Simulation summary

Formula; Symmetry; System; expt.; Method; Result
wurtzite CdTe; P63mc; (10-10) surface, 11.8 Å film; CdTe (P63mc): band gap = 1.47 eV (film, UV-Vis absorption); DFT-PBEsol; calculated smallest direct gap 1.369 eV
C1 Ge1 Si1 Sn1; #186; point defect Sn_Si[0], 32-atom simulation cell; -; DFT-r2SCAN; largest shift of a host atom 0.198 Å
SrPbHf2Si6O18; P312; -; -; DFT-r2SCAN; formation energy -3.18 eV per atom
Bi1 S4 Sb1 Sn1; -; point defect Br_S (next to 3 Sb and 3 Sn) in a sheet, site fraction 1/16; -; DFT-PBE; "lattice constant a 4.076 Å; height between the outermost atoms 10.15 Å; mean distance from the doped site to its 6 nearest neighbours 3.112 Å; change in area per atom 2.847 %"
(11-20)-oriented Mo1 N2 Ti1 surface; #187; 8.7-Å-thick slab; -; DFT-PBE; surface energy 1.96 J/m²
Ge2 La1 O8 Ta1; #119; -; -; r2SCAN+D3(BJ)-ATM; volume 12.6 Å³ per atom
(100)-oriented Ir1 O4 Ti1 surface; #119; 7.7-Å-thick slab; -; vdW-DF2; surface energy 0.74 J/m²
Li2ZnCl4 (dilithium tetrachlorozincate); #141; -; -; DFT-PBEsol; "lattice constant a 7.238 Å; lattice constant c 10.23 Å"